Simulation summary

HfNiP (space group P-6m2), +1.2% biaxial strain parallel to (0001) by PET-OMAD-S (machine-learned potential) => min. optical phonon freq. at Γ (imag. as negative) 128.3 cm⁻¹
ordered Cs0.5Li0.5S (space group Imm2) by DFT (PBEsol) => electron effective mass 0.85 mₑ
FePt2Ni (space group C2/m) by HSE06 hybrid DFT => net spin moment 1.34 μB per atom
chalcostibite CuSbS2 (space group Pnma) by PET-OMat-S+D3(BJ) (machine-learned potential) => orientation-averaged phonon thermal conductivity at 300 K 3.326 W m-1 K-1, mean κ_lat of the monoisotopic crystal at T = 300 K 3.339 W m-1 K-1 [expt.: thermal conductivity 1.5 W/(m K) (300 K)]
chalcopyrite ZnSiP2 (space group I-42d), at 2.5 GPa by r2SCAN meta-GGA => min. optical phonon freq. at Γ (imag. as negative) 107.5 cm⁻¹, average electronic part of the relative permittivity 9.473, static refractive index n(0) averaged over directions 3.078 [expt.: ZnSiP2 (I-42d) at ambient pressure: electronic permittivity 9.68 (along c, 300 K, infrared reflectivity), refractive index 3.06 (at 900 nm, in the basal plane, 300 K)]
Nb2Ti2CN (space group Pm), lattice parameters set to Hf2Ti2CN values by r2SCAN meta-GGA => mean nearest-neighbour distance 2.154 Å, average Nb-site bond length (3 nearest neighbors) 2.224 Å
tetragonal zirconium oxide, at 5 GPa by DFT (PBEsol) => arithmetic mean of the Voigt and Reuss shear moduli 91.83 GPa, E_Hill 241.5 GPa, C11 404.1 GPa, C12 243.8 GPa, C13 83.63 GPa [expt.: ZrO2 (monoclinic, P21/c) at ambient pressure: shear modulus 96.5 GPa; ZrO2 (tetragonal, P42/nmc) at ambient pressure: Young's modulus 200 GPa (ceramic)]
Sn2Ge5Si (space group P3m1), +1.5% uniaxial strain along [0001] by r2SCAN meta-GGA => min. optical phonon freq. at Γ (imag. as negative) 44.70 cm⁻¹
LuNi4Au (space group F-43m) by r2SCAN meta-GGA => ΔE_f -0.38 eV atom⁻¹
HfSn2GeO8 (space group Cmm2) by MACE-MPA-0 (machine-learned potential) => volume per atom 11.8 Å3/atom
Ti2MoC2Si (space group P3m1) by HSE06 hybrid DFT => density of states N(E) averaged over approximately E_F ± 0.4 eV 0.315 states/eV per atom
LaNiAl (space group P4/nmm) by vdW-DF3-opt2 => density of states N(E) averaged over approximately E_F ± 0.2 eV 0.657 states/eV per atom